First-principles data

Task: estimate the r²SCAN result for fluorite-type BaCl₂.
Answer: mean atomic volume 32.9 Å³ per atom
Measurements on it find a volume of 32.95 Å³/atom (diffraction).

Q: What does LDA give for monoclinic ordered Mg₀.₂Cd₀.₈Se in Cm, No. 8?
A: The mean atomic volume is 26.7 Å³ per atom.

Q: What does SevenNet-0 (machine-learned potential) give for tetragonal TaTiPN in I4̄m2, No. 119?
A: The mean atomic volume is 13.0 Å³ per atom.

Task: estimate the PET-OMAD-S (machine-learned potential) result for hexagonal ordered Pd₃Zn₀.₅Hg₀.₅ in P6̄m2, No. 187.
Answer: mean atomic volume 15.0 Å³ per atom

Q: What does SevenNet-l3i5 (machine-learned potential) give for monoclinic Al₅GaN₆ in C2/m, No. 12?
A: The mean atomic volume is 8.6 Å³ per atom.

Q: What does GGA-PBEsol give for HfTiW2O8 in P1?
A: The mean atomic volume is 10.4 Å³ per atom.

Task: estimate the MACE-MPA-0 (machine-learned potential) result for monoclinic Li₃AlGa₂O₆ in C2/m, No. 12.
Answer: mean atomic volume 8.4 Å³ per atom

Q: What does MACE-MPA-0 (machine-learned potential) give for monoclinic Ta₂Nb₄O₁₅ in Cm, No. 8?
A: The mean atomic volume is 13.4 Å³ per atom.

Task: estimate the PET-OMAD-S+D3(BJ) (machine-learned potential) result for monoclinic ordered SnSe₀.₇₅S₁.₂₅ in Cm, No. 8.
Answer: mean atomic volume 22.0 Å³ per atom

Q: What does PW91 give for K2ZnS2O6 in R-3m?
A: The mean atomic volume is 14.3 Å³ per atom.

Q: What does GGA-PBEsol give for FeB-type HfSi in Pnma?
A: The mean atomic volume is 16.8 Å³ per atom.
Measurements on it find a volume of 16.97 Å³/atom (diffraction).

Q: What does r²SCAN give for orthorhombic ordered Sn₀.₂₅Si₀.₇₅ in Pmn2₁, No. 31?
A: The mean atomic volume is 23.3 Å³ per atom.

Task: estimate the SevenNet-0 (machine-learned potential) result for rhombohedral CoNiGeSi₃ in R3m, No. 160.
Answer: mean atomic volume 13.6 Å³ per atom

Q: What does GGA-PBEsol give for orthorhombic Cu₃TaSe₂S₂ in Cmm2, No. 35?
A: The mean atomic volume is 21.1 Å³ per atom.

Q: What does PET-MAD-S 1.6 (machine-learned potential) give for antifluorite Na₂Se in Fm3̄m, No. 225?
A: The mean atomic volume is 25.9 Å³ per atom.
In experiments on Na2Se (Fm-3m), the volume is 26.31 Å³/atom (diffraction).

Q: What does GGA-PBEsol give for orthorhombic AlZrNi₂In in Cmmm, No. 65?
A: The mean atomic volume is 15.7 Å³ per atom.

Q: What does PBE+D3(BJ) give for monoclinic MoSTe in Cm, No. 8?
A: The mean atomic volume is 21.1 Å³ per atom.

Task: estimate the r2SCAN+D3(BJ)-ATM result for monoclinic AlTaO₄ in C2/m, No. 12.
Answer: mean atomic volume 11.7 Å³ per atom
Experimentally, it has a volume of 11.73 Å³/atom (diffraction).

Task: estimate the GGA-PBE result for rhombohedral Zr₃N₂ in R3̄c, No. 167.
Answer: mean atomic volume 14.5 Å³ per atom

Q: What does GGA-PBE give for orthorhombic ordered ZnS₀.₇₅Se₀.₂₅ in Amm2, No. 38?
A: The mean atomic volume is 21.0 Å³ per atom.

Task: estimate the MACE-MPA-0 (machine-learned potential) result for orthorhombic ordered Zr₀.₅Ti₀.₅Si₂ in F222, No. 22.
Answer: mean atomic volume 15.3 Å³ per atom

Task: estimate the GGA-PBE result for rhombohedral LaY₃Zr₄O₁₄ in R3̄m, No. 166.
Answer: mean atomic volume 13.6 Å³ per atom

Q: What does SevenNet-l3i5 (machine-learned potential) give for trigonal GeSiCSn in P3m1, No. 156?
A: The mean atomic volume is 18.8 Å³ per atom.

Q: What does LDA give for trigonal VS₂ in P3̄m1, No. 164?
A: The mean atomic volume is 15.5 Å³ per atom.

Task: estimate the PET-OMat-S (machine-learned potential) result for monoclinic CoNiGeSi in P2₁/m, No. 11.
Answer: mean atomic volume 12.8 Å³ per atom

Q: What does GGA-PBEsol give for rhombohedral ordered Hg₀.₅Zn₀.₅S in R3m, No. 160?
A: The mean atomic volume is 22.2 Å³ per atom.

Task: estimate the PET-OMat-S (machine-learned potential) result for Hf5Zr3Si8 in C2.
Answer: mean atomic volume 17.4 Å³ per atom

Task: estimate the PBE+D3 result for Al4PSb3 in Cm.
Answer: mean atomic volume 27.1 Å³ per atom

Task: estimate the PET-MAD-S 1.6 (machine-learned potential) result for orthorhombic CsNaK₂Cl₄ in Amm2, No. 38.
Answer: mean atomic volume 32.9 Å³ per atom

Q: What does GGA-PBE give for orthorhombic TaNb₂Si₆ in C222, No. 21?
A: The mean atomic volume is 14.7 Å³ per atom.

Q: What does MEAM (force field) give for LiMg7 in Im-3m?
A: The mean atomic volume is 22.5 Å³ per atom.

Q: What does MACE-MPA-0 (machine-learned potential) give for CoAgCu in P21/m?
A: The mean atomic volume is 13.9 Å³ per atom.